Q: What does PBEsol give for MgZnAl4O8 [F-43m]?
A: The c44 is 140.8 GPa.

Task: estimate the TPSS result for SnPbSi4Ge6 [Cm] (remark: doubtful: it includes the strain energy of another functional's geometry).
Answer: ΔE_mix vs. Imm2 SnSi2Ge3 and Imm2 PbSi2Ge3 1.493 meV/atom

In experiments on ZrO2 (monoclinic, P21/c), the mean surface energy is 1.9 J/m² (surface enthalpy, derived from experimental data).
Q: What does PBEsol give for a (100)-oriented surface of zirconium oxide [Pca21] (10.6 Å film) (remark: doubtful: it includes the strain energy of another functional's geometry)?
A: The surface energy σ is 1.47 J/m2.

Task: estimate the PBEsol result for HfZr2TiO8 [I-42m].
Answer: static relative permittivity 38.6

Task: estimate the PBE+D3(BJ) result for WMo2S3Se3 [Cm].
Answer: directional harmonic mean hole mass ⟨1/m_h*⟩⁻¹ 0.769 m₀

Q: What does LDA give for a (0001)-oriented slab of lithium metaniobate (about 9 Å thick)?
A: The unit-cell parameter a is 5.148 Å, the mean nearest-neighbour distance is 1.904 Å and the thickness between the outermost atoms is 7.598 Å.

Task: estimate the PBEsol result for a (11-20)-oriented surface of α-zirconium (4.8 Å film).
Answer: density of electronic states g(E) within roughly 0.4 eV on either side of the Fermi level 1.662 states/eV per atom

Q: What does PBE give for a (110)-oriented surface of sodium iron trifluoride [Cmcm] (6.0 Å film)?
A: The magnetic moment per atom is 0.80 μB/atom.

Q: What does TPSS give for the (110) surface of zinc-blende AlP [F-43m] (3.9 Å film) (remark: doubtful: it includes the strain energy of another functional's geometry)?
A: The surface energy σ is 0.73 J/m2.

When Ga3AlN4 (alloy, P63mc) is measured, the band gap is 3.95 eV (film, 106 nm, 300 K, spectroscopic ellipsometry).
Task: estimate the rev-vdW-DF2 result for the (11-20) surface of Ga3AlN4 [P3m1] (7.9 Å film).
Answer: computed E_g^dir 1.863 eV

Measurements on PbTiO3 (P4mm) find a volume of 12.68 Å³/atom (298 K, diffraction).
Q: What does PBE give for PbTiO3 [Amm2]?
A: The cell volume per atom is 13.1 Å³ per atom.

Task: estimate the PET-OMat-S (machine-learned potential) result for InGaP2 [R-3m].
Answer: formation enthalpy 0.01 eV per atom

Q: What does SevenNet-l3i5 (machine-learned potential) give for half-Heusler ScNiSb [F-43m]?
A: The formation enthalpy is -0.91 eV per atom.

Q: What does r2SCAN give for a (010)-oriented surface of GeSi2N4 [P21/m] (4.4 Å film)?
A: The EA is 5.12 eV.

Task: estimate the LDA result for ScAl3N4 [Pm-3m].
Answer: formation enthalpy -1.65 eV per atom

Task: estimate the PET-OMat-S (machine-learned potential) result for Fe2Co3Al [P4/mmm].
Answer: cell volume per atom 11.6 Å³ per atom